Formula  Space group  Case  measured  Theory  Remark  Result
RhCoHgAl  F-43m, cubic  -  -  MACE-MPA-0 (machine-learned potential)  -  average volume per atom 14.9 Å3/atom
Mg2V2O7  P-1  -  volume = 12.13 Å³/atom (diffraction)  r2SCAN+rVV10  -  average volume per atom 11.9 Å3/atom
LuZr4TiGe4  P4/m, tetragonal  -  -  HSE06  -  B_0 125 GPa
NiGaO3  P63/mmc  -  -  SCAN+rVV10  -  net magnetic moment μ 0.20 μ_B/atom
Mg2CdO3  P2/m, monoclinic  -  -  MACE-MPA-0 (machine-learned potential)  -  average volume per atom 11.1 Å3/atom
Ni2PbGa2  P6_3/mmc, hexagonal  in the Pt2PbGa2 lattice  -  MACE-MPA-0 (machine-learned potential)  -  B_0 37 GPa
MnBAsO  Pmc21  at 6 GPa  -  HSE06  -  net magnetic moment μ 0.00 μ_B/atom
Ta3NbW2Ag2  Pmm2, orthorhombic  under an applied pressure of 3 GPa  -  SOGGA  -  electronic DOS in a window of about ±0.2 eV centered on the Fermi energy 0.817 states/eV per atom
B6P2AsSb3  P3m1  -  -  r2SCAN  -  heat of formation 0.14 eV atom⁻¹
SrNi2Ga2  Fddd, orthorhombic  -  -  r2SCAN  -  mass density 6.135 g/cm^3; average distance from each atom to its closest neighbor 2.522 angstrom; lattice parameter along the a axis 5.777 angstrom; b-axis lattice constant 10.39 angstrom; length of lattice vector c 12.42 angstrom; minimum nearest-neighbour distance for Ni 2.352 angstrom
CS2  Cmce, orthorhombic  -  -  HSE06+BSE  -  binding energy E_bind of the lowest momentum-direct exciton 3.015 eV; lowest bright exciton energy 3.364 eV
TaS2  R-3m, rhombohedral  under an applied pressure of 2 GPa  TaS2 (Fmm2) at ambient pressure: volume = 35.06 Å³/atom (diffraction)  vdW-DF-cx  -  average volume per atom 18.3 Å3/atom
HgScAlSe2Te2  C2, monoclinic  in the HgAlGaSe2Te2 lattice  -  HSE06  -  calculated VBM–CBM gap 1.65 eV
Hf4NbCrN6  Amm2, orthorhombic  -  -  HSE06  -  electronic DOS in a window of about ±0.4 eV centered on the Fermi energy 0.195 states/eV per atom; spin polarization near the Fermi level 5.38 %; maximum local spin moment 3.089 μB
PtTl2F6  P-3m1  +3% uniaxial strain along [1-100], other dimensions held  -  r2SCAN  -  average distance from each atom to its closest neighbor 2.176 angstrom; shortest Tl nearest-neighbour distance 2.928 angstrom; longest Tl–neighbour distance in the first coordination sphere 3.090 angstrom
C4HN5  P2_1/c, monoclinic  uniaxial strain ε = +1.5% along [100]  -  HSE06+D3(BJ)  -  calculated VBM–CBM gap 5.20 eV
Rh5Co  P-3m1, trigonal  -  -  PBEsol  without LO-TO splitting  ω_max(Γ) 274 cm⁻¹
Fe2AgS4  Fd-3m, cubic  -  -  SevenNet-0 (machine-learned potential)  not the ground state  B_0 103 GPa
PdPtNi4B2  Amm2, orthorhombic  (001) plane strained biaxially by +1.6%  -  r2SCAN  -  average volume per atom 10.5 Å3/atom
Nb3TiSi2Sn2  P-6m2, hexagonal  -  -  SCAN  doubtful: it includes the strain energy of another functional's geometry  configurational energy (P3m1 ordering taken as zero) 0.187 meV/atom
Ag6Si  P4/mmm, tetragonal  -  -  AM05  -  electronic DOS in a window of about ±0.2 eV centered on the Fermi energy 0.309 states/eV per atom
Zr2GeAs3  P-4m2, tetragonal  -  -  TASK  -  calculated VBM–CBM gap 0.00 eV
Fe11Si5  Pm-3m, cubic  -  -  MACE-MPA-0 (machine-learned potential)  -  average volume per atom 10.9 Å3/atom
FeCo2Pd  P3m1  -  -  r2SCAN  -  average volume per atom 12.3 Å3/atom